Simulation summary

We ran DFT (PBEsol) on AlFeHf2 (P4/mmm) and found that its lowest optical phonon at the zone centre (negative if imaginary) is 84.41 cm⁻¹.

We ran CHGNet 0.3.0 (machine-learned potential) on A15 SnV3 ((111) in-plane biaxial strain of -1.5%) and found that its volume is 15.2 Å³ per atom. Experiment gives unstrained SnV3 (Pm-3n) a volume of 15.44 Å³/atom (diffraction).

When Ga4SbAs3 (Cm) (+3% uniaxial strain along [001], other dimensions held) is calculated with hybrid DFT (HSE06), the theoretical band gap is 0.27 eV. Experimentally, GaAs0.75Sb0.25 (alloy, F-43m) has a band gap of 1.08 eV (film, 300 K, photoemission).

When AlAsC2Hf4 (P-6m2) is calculated with PET-OMat-S (machine-learned potential) (remark: without LO-TO splitting), the highest zone-center phonon is 560 cm⁻¹.